crystal; symmetry; system; functional; remark; result; measured
ordered Cs0.5Rb0.5GeCl3; P4/mmm; -; PET-OMat-S (machine-learned potential); -; volume 30.2 Å^3/atom; -
HfNb2V3N6; P3m1; ε = +2% along [11-20], all other strain components zero; DFT-PBE; -; "mean distance to the closest neighbouring atom 2.136 Å; shortest bond length from Hf to its first coordination sphere 2.220 Å; maximum first-shell Hf–neighbour separation r_max 2.250 Å"; -
TaNb4N5; R-3m; -; DFT-PBEsol; -; electronic density of states near the Fermi level (within about 0.2 eV) 0.457 states/eV per atom; -
Ag2HgSn; F-43m; -; PBE+D3(BJ); -; volume 20.8 Å^3/atom; -
K4CdAs2; R-3m; -; PBE+D3; -; min. optical phonon freq. at Γ (imag. as negative) 32.01 cm^-1; -
ZrMoN2; P-3m1; +0.5% biaxial strain in the (0001) plane; DFT-PBEsol; doubtful; electronic density of states near the Fermi level (within about 0.2 eV) 0.334 states/eV per atom; -
TaNBr; P3m1; -; DFT (LDA); -; electronic density of states near the Fermi level (within about 0.4 eV) 0.425 states/eV per atom; -
In2GaAlO6; P-6m2; -; MACE-MPA-0+D3(BJ) (machine-learned potential); without LO-TO splitting; top zone-centre optical mode 704 cm^-1; -
CuIn2Al3O8; Cm; -; DFT-PBEsol; -; largest local magnetic moment (spin contribution) 0.073 Bohr magnetons; -
LaYAl2O6; P4/mmm; -; DFT-PBEsol; -; min. optical phonon freq. at Γ (imag. as negative) -159.2 cm^-1; -
Ni5S8; C2/m; -; DFT (LDA); -; calculated band-gap energy 0.00 eV; -
BiSbS3; C2; +3% (001) biaxial strain; DFT-PBEsol; -; electron band mass 0.36 m₀; -
wurtzite gallium nitride; -; P = 3 GPa; GFN1-xTB (tight binding); -; volume 12.6 Å^3/atom; GaN (P63mc) at ambient pressure: volume = 11.52 Å³/atom (diffraction)
ordered Ge0.25Si0.75O2; P2/m; under uniaxial strain of -2.4% in the [100] direction; GW (G₀W₀@PBE); -; calculated band-gap energy 6.72 eV; -
calcite (calcium carbonate); -; [1-100]–[0001] shear strain: +1.5%; LAK; -; calculated smallest valence-to-conduction band gap at the same k-point 5.928 eV; -
RbH; Fm-3m; on the lattice of KH; rev-vdW-DF2; -; "Hill-averaged shear modulus GH 12.15 GPa; Young's modulus E in the Hill approximation 31.13 GPa; stiffness matrix element C11 57.58 GPa; stiffness matrix element C12 6.71 GPa; stiffness matrix element C44 7.04 GPa"; -
ordered Sn0.125Ge0.875Se; Cm; +1.6% (001) biaxial strain; rVV10; -; volume 26.1 Å^3/atom; -
SnSi5Ge5C; Pm; under uniaxial strain of +2% in the [100] direction; GFN1-xTB (tight binding); -; volume 21.4 Å^3/atom; -
VSnSe4; -; free-standing 2D crystal, ε = +2% along the shortest lattice translation, zero transverse strain; DFT-PBEsol; -; magnetization M 0.13 μB/atom; -
TlTaO4; Cmc21; -; DFT (LDA); doubtful: it includes the strain energy of another functional's geometry; ΔHf -2.20 eV/atom; -
AlCu; Pm-3m; -; DFT-PBE; -; "electronic density of states near the Fermi level (within about 0.2 eV) 0.344 states/eV per atom; average vF 8.825 10⁵ m/s"; -
InCu3O2; R-3m; P = 2.5 GPa; PET-OMAD-S (machine-learned potential); -; min. optical phonon freq. at Γ (imag. as negative) 74.89 cm^-1; -
CuZnSn2O6; R3; -; DFT-PBEsol; -; ΔHf -1.35 eV/atom; -
VWMo2Si8; I-4m2; -; SCAN; -; calculated band-gap energy 0.00 eV; -